HSE06 hybrid DFT gives inverse perovskite Ba3GeO (space group Pnma, orthorhombic) a calculated direct gap Eg^dir of 0.58 eV and a calculated electronic band gap Eg with SOC included of 0.57 eV. Measurements on it find an optical gap of 0.58 eV (at an unstated temperature, by diffuse reflectance, on a polycrystal).
DD-RSH-CAM with spin-orbit coupling predicts that monoclinic ordered AgAlTe1.5S0.5 (space group C2, monoclinic) has a calculated DD-RSH-CAM direct–fundamental gap difference Eg,dir − Eg of 0.00 eV.
r2SCAN meta-GGA gives an orthorhombic AlIrSc(210) slab (space group Pnma, orthorhombic) a surface formation energy of 1.6 J m-2.
HSE06 hybrid DFT gives tetragonal Nd2CaTe4 (space group I-42d, tetragonal) (remark: 4f levels left out) a calculated direct gap Eg^dir of 1.73 eV.
r2SCANh gives cubic Ti15MnPb16O48 (space group Fm-3m, cubic) (remark: the magnetic order is undecided) a largest atomic magnetic moment of 2.54 Bohr magnetons and a μ_0M_s of 0.04 T.
r2SCAN meta-GGA gives an orthorhombic Au4Pd3Ca2(101) slab (space group Fmmm, orthorhombic) a WF of 4.0 eV.
the study of doping limits (r2SCAN, against HSE06's band edges) predicts that rhombohedral GaMg2SbO6 (space group R3, rhombohedral) has a p-type doping limit relative to the valence band maximum of 2.15 eV and an EC − EF at the n-type doping limit of 1.49 eV.
r2SCAN meta-GGA predicts that cubic BiGa8As7 (space group F-43m, cubic) has an incompressibility of 67 GPa.
r2SCAN meta-GGA predicts that La2Ni15In11 (space group Cm) (remark: the magnetic order is undecided) has a largest atomic magnetic moment of 0.45 Bohr magnetons, a μ_0M_s of 0.03 T, an absolute spin polarisation at the Fermi level of 0.00 % and an energy gain of the FM state over the most stable alternative spin configuration of -1 meV per magnetic atom.
r2SCAN meta-GGA gives an orthorhombic Al5Ni2Ba(121) slab (space group Immm, orthorhombic) (spin polarisation off) a WF of 3.6 eV.
r2SCAN meta-GGA predicts that orthorhombic Bi2Ca3O7 (space group Cmc21, orthorhombic) has a total magnetic moment per atom of 0.0 μB/atom.
the study of a defect (r2SCAN, along one configuration coordinate) gives W_{Ni} in monoclinic Ni3Mg2O8 (space group C2/m, monoclinic) a full width at half-maximum (FWHM) of the defect-related PL band at room temperature of 0.48 eV and a Huang-Rhys factor of the defect of 8.0.
r2SCAN meta-GGA gives orthorhombic Rh3Pr3Li (space group Cmcm, orthorhombic) a spin polarization of the current (negative for minority spin) of 0.00 %, a smallest principal plasma frequency of 2.39 eV, a maximum plasma frequency over all directions of 3.30 eV, a ρλ product of 20.5 10⁻¹⁶ Ω m², a product of bulk resistivity and mean free path along the most favourable axis of 15.8 10⁻¹⁶ Ω m² and a ρλ along the worst axis of 29.0 10⁻¹⁶ Ω m².
r2SCAN meta-GGA gives cubic Al7Ni3 (space group Im-3m, cubic) a total magnetic moment per atom of 0.0 μB/atom.
r2SCAN meta-GGA predicts that tetragonal Ga16Fe3Sc4 (space group P4/mmm, tetragonal) has an incompressibility of 94 GPa.
HSE06+D3 predicts that Zr3Pd3Sb4 (space group I-43d) has a calculated direct gap Eg^dir of 1.19 eV, a ρ of 9.16 g/cm^3 and a decomposition energy (negative if stable) of 2 meV/atom.
r2SCAN+rVV10 predicts that SnGeSe2 (space group R3m) has a total magnetic moment per atom of 0.0 μB/atom.
the study of a defect (r2SCAN, against HSE06's band edges) predicts that N_{O} in orthorhombic WO3 (space group Pbcm, orthorhombic) has a formation energy of the defect with the Fermi level at mid-gap, under growth conditions that favour it of 3.18 eV.
r2SCAN+rVV10 gives monoclinic Dy4Te3S4 (space group C2/m, monoclinic) (remark: 4f moments left out) a total magnetic moment per atom of 0.0 μB/atom.
r2SCAN meta-GGA predicts that the (001) surface of Ag2CuPSe4 (space group I-4) has a surface formation energy of 0.3 J m-2.
BEEF-vdW against the same mixture relaxed again predicts that rhombohedral BiLi3Te3 (space group R-3, rhombohedral) (compare: mixture) has a BEEF-vdW energy relative to the mixture of competing phases of 63 meV/atom.
r2SCAN+DMFT at 600 K with a fixed double counting, paramagnetic gives tetragonal PtMn (space group P4/mmm, tetragonal) (double counting: fixed, kelvin: 600) a DMFT-calculated electronic gap of the paramagnet of 0.0 eV, a DMFT long-time local moment along one axis in the paramagnetic state, maximum over sites of 3.85 Bohr magnetons and a largest single-axis instantaneous local moment from dynamical mean-field theory of 3.97 Bohr magnetons. Experiment gives PtMn (P4/mmm) a band gap of 0 eV (metallic, no gap).
r2SCAN+rVV10 predicts that the (112) surface of La2Ni2Ag (space group Immm) (no spin) has a WF of 3.0 eV.
r2SCAN+rVV10 predicts that orthorhombic IrGdSb (space group Pnma, orthorhombic) has a modulus of rigidity (G) of 54 GPa and a modulus of elasticity of 143 GPa.
r2SCAN+rVV10 predicts that a monoclinic Sc3BiS6(101) slab (space group P21/m, monoclinic) has a surface formation energy of 0.6 J m-2.
r2SCAN+rVV10 gives V_{Te}^{0} in rhombohedral Sn3Te4 (space group R-3m, rhombohedral) a change in net magnetic moment per vacancy of 0.00 Bohr magnetons.
HSE06, as a correction to r2SCAN predicts that a monoclinic V2Pb3O8(100) slab (space group P21/c, monoclinic) has a HSE06 electron affinity of 1.98 eV and an ionization potential from the HSE06 hybrid functional of 6.25 eV.
r2SCAN meta-GGA gives Ag_{i} in rhombohedral ordered Hg0.2Cd0.8Te (space group R3m, rhombohedral) a volume change on inserting one Ag atom of 21.0 Å3 and a total magnetic moment of the cell with one extra Ag atom relative to the pristine cell of 0.00 Bohr magnetons.
r2SCAN meta-GGA predicts that tetragonal Be7CuAg16Ge8S32 (space group I-4, tetragonal) has a modulus of rigidity (G) of 20 GPa and a modulus of elasticity of 55 GPa.
r2SCAN meta-GGA gives the (-111) surface of Ba7MgW8N24 (space group P1) (remark: may be polar) a surface formation energy of 0.7 J m-2.
r2SCAN meta-GGA gives rhombohedral Ni8P3 (space group R-3c, rhombohedral) a formation energy per atom of -0.5 eV per atom.
r2SCAN meta-GGA gives a hexagonal Ti3TlN2(0001) slab (space group P63/mmc, hexagonal) an adsorption energy of intact H2O (r²SCAN) of -0.62 eV.